orthorhombic K2PdF3Cl [Amm2] was studied in DFT (r2SCAN), where its energy of formation equals -2.2 eV/atom.
Hf3GeO8 [I-42m] (on the lattice of Hf3SiO8) was studied in SevenNet-l3i5+D3(BJ) (machine-learned potential), where its bulk modulus equals 237 GPa.
Within HISS+SOC, orthorhombic Ta4IrCu3 [Pmmm] (under uniaxial strain of +2.25% in the [010] direction) is found to have a computed band gap of 0.0 eV.
Within PET-OMat-S (machine-learned potential), cubic VMnFe4 [F-43m] (using the VMoFe4 cell parameters) is found to have a bulk modulus of 141 GPa.
TaO2 [I41/a] was studied in r2SCAN+SOC, where its hole mass (harmonic mean over directions) equals 2.546 m_e.
Within hybrid DFT (HSE06), SrCd2YTe4 [Cmmm] is found to have a density of states within about 0.4 eV of the Fermi level of 0.231 states/eV per atom.
Within r2SCAN+rVV10, C22F14 [C2/m] (at 4 GPa) is found to have a volume of 10 Å³/atom. In experiments on C22F14 (C2/m) at ambient pressure, the volume is 12.50 Å³/atom (diffraction).
Within DFT-PBEsol, orthorhombic CsScSe2 [Immm] (at 8 GPa) is found to have a computed smallest direct gap of 0.934 eV.